Simulation summary

Within MACE-MPA-0 (machine-learned potential), Ga3AlAsBi3 in Pmm2, No. 25 is found to have a bulk modulus B_0 of 44 GPa.

Within HSE06, Zr3TiSe2Te6 in P2/m, No. 10 is found to have a mean density of states in a window of roughly ±0.4 eV centred on E_F of 0.179 states/eV per atom.

Within MACE-MPA-0 (machine-learned potential), Sr4SO3 in P-43m, No. 215 (remark: without LO-TO splitting) is found to have a highest Γ-point phonon frequency of 356 cm-1.

As measured, Nb2O5 (α) has an electron mass of 4 m_e (oxygen-deficient, n-type, Seebeck effect). Within HISS, N-Nb2O5 ((001)-plane biaxial strain: +2%) is found to have an electron band mass of 0.82 m0.

CsZnBi in P4/nmm, No. 129 was studied in PBEsol (remark: without LO-TO splitting), where its highest Γ-point phonon frequency equals 149 cm-1.

ZrMnIrGe in F-43m, No. 216 was studied in LDA (VWN), where its theoretical E_gap equals 0.24 eV.

InGa3PBi3 in Pmm2, No. 25 was studied in r2SCAN, where its ΔH_f equals -0.07 eV per atom.

Within HSE06, Mg4La4Al3CdIn4 in P-43m, No. 215 is found to have a mean density of states in a window of roughly ±0.4 eV centred on E_F of 0.427 states/eV per atom.

Within PBEsol, AgNiCuAl in Pmmm is found to have a volume per atom of 13.0 Å³/atom.

Within r2SCAN, Ni2AuIn in P4/mmm, No. 123 is found to have a lattice parameter a of 4.009 Å, a c of 3.586 Å, a ρ of 12.36 g/cm³ and a mean nearest-neighbour distance of 2.689 Å.

CaHgZnSi2 in I-4m2, No. 119 was studied in RPA@r²SCAN, where its ΔH_f equals -0.12 eV per atom.

PtTe2 in P-3m1, No. 164 (+2% (0001) biaxial strain, out-of-plane dimension fixed) was studied in PBEsol, where its mean density of states in a window of roughly ±0.2 eV centred on E_F equals 0.428 states/eV per atom, its Fermi velocity averaged over the Fermi surface equals 5.320 10⁵ m/s, its E_strain equals 12.00 meV/atom and its mean in-plane stress σ_∥ (positive = tensile) equals 4.021 GPa.

Cu2TiSe2Te in Imm2, No. 44 was studied in PBEsol, where its theoretical direct band gap equals 0.413 eV.

Within MACE-MPA-0 (machine-learned potential), Ir3Sn4 in R-3m, No. 166 is found to have a lowest q = 0 optical phonon frequency ν_opt (minus sign if imaginary) of 67.09 cm-1.

Within r2SCAN, Ga in R-3m, No. 166 is found to have a mean density of states in a window of roughly ±0.4 eV centred on E_F of 0.230 states/eV per atom.

Within r2SCAN, Ti2FeAuCo2Al2 in P-4m2, No. 115 is found to have a mean density of states in a window of roughly ±0.4 eV centred on E_F of 0.353 states/eV per atom and a largest single-site spin moment (m_max) of 1.503 Bohr magnetons.

Within MACE-MPA-0 (machine-learned potential), SrYMg4Co2 in Amm2, No. 38 is found to have a VRH shear modulus G of 21.66 GPa, a Young's modulus E in the Hill approximation of 55.65 GPa, a VRH Poisson's ratio of 0.284, an isotropic aggregate V_P of 4.451 km s⁻¹, an isotropic aggregate V_S of 2.443 km s⁻¹ and a Debye characteristic temperature from elastic data of 287.7 K.

Ag3AuIn8 in Ibam was studied in r2SCAN, where its volume per atom equals 22.4 Å³/atom.

Within PET-OMat-S (machine-learned potential), NiRhPdGa in F-43m, No. 216 ((001)-plane biaxial strain: +1%) is found to have an E_strain of 0.543 meV/atom and a mean in-plane stress σ_∥ (positive = tensile) of 0.715 GPa.

Within PBEsol, Hf2Al2C in R-3m is found to have a ρ of 8.080 g/cm³, a mean nearest-neighbour distance of 2.376 Å, a lattice parameter a of 3.211 Å, a c of 29.20 Å and an Al-site bond length averaged over the 10 nearest neighbours of 3.077 Å.

Within PBEsol, HgMgS2 in R3m, No. 160 (remark: doubtful) is found to have an average ε_∞ of 6.987 and a long-wavelength index of refraction (isotropic average) of 2.643.

HfTi2Se6 in C2/m, No. 12 ((001)-plane biaxial strain: -2.4%) was studied in WC, where its mean density of states in a window of roughly ±0.2 eV centred on E_F equals 0.165 states/eV per atom.

Within OFR2, Sr3NbFe2O9 in P-3m1, No. 164 is found to have a mean density of states in a window of roughly ±0.4 eV centred on E_F of 0.226 states/eV per atom, a near-E_F spin polarization of -46.33 % and a largest single-site spin moment (m_max) of 2.957 Bohr magnetons.

Within LDA, HfCoPdIn in P-43m is found to have a near-E_F spin polarization of -9.88 %, an E_MCA (positive: easy axis, negative: easy plane) of 0.000 meV/atom, a magnetocrystalline anisotropy energy density (positive for an easy axis) of 0.000 MJ/m³ and a μ_orb of the most magnetic element of 0.054 Bohr magnetons.

Au2GeO3 in Cc, No. 9 was studied in SevenNet-l3i5 (machine-learned potential), where its volume per atom equals 16.0 Å³/atom.

Measurements on unstrained B2O3 (B2O3-I (hexagonal), P3121) find a density of 2.56 g/cm³. Measurements on unstrained B2O3 (P3121) find a = 4.336, c = 8.34 Å (diffraction). Within r2SCAN, α-B2O3 in P3121, No. 152 (uniaxially strained by +1.5% along [0001]) is found to have a lattice parameter a of 4.343 Å, a c of 8.480 Å, a ρ of 2.503 g/cm³, a mean nearest-neighbour distance of 1.368 Å, a shortest B–neighbor distance in the first coordination shell of 1.366 Å and a distance from boron to the furthest atom in its first coordination sphere of 1.374 Å.

Within TM, YZnSb in P63/mmc, No. 194 (remark: doubtful: it includes the strain energy of another functional's geometry) is found to have a ΔH_f of -0.62 eV per atom.

Within r2SCAN, CrGe2 in P6222, No. 180 is found to have a theoretical E_gap of 0.41 eV.

Ta4VMn5 in P4/mmm was studied in BEEF-vdW, where its theoretical E_gap equals 0.00 eV.

Within vdW-DF2, LaCrO4 in C2/c, No. 15 (keeping the LaMoO4 lattice) is found to have a mean density of states in a window of roughly ±0.4 eV centred on E_F of 0.362 states/eV per atom, a near-E_F spin polarization of 95.06 % and a largest single-site spin moment (m_max) of 0.878 Bohr magnetons.

CrFe3 in Pmmn, No. 59 was studied in MS-B86bl, where its mean density of states in a window of roughly ±0.2 eV centred on E_F equals 1.299 states/eV per atom.

Within r2SCAN, Ta2Co3Al3 in P4mm, No. 99 is found to have a ρ of 9.460 g/cm³, a mean nearest-neighbour distance of 2.558 Å, a lattice parameter a of 3.808 Å, a c of 7.502 Å and a Ta-site bond length averaged over the 12 nearest neighbours of 2.685 Å.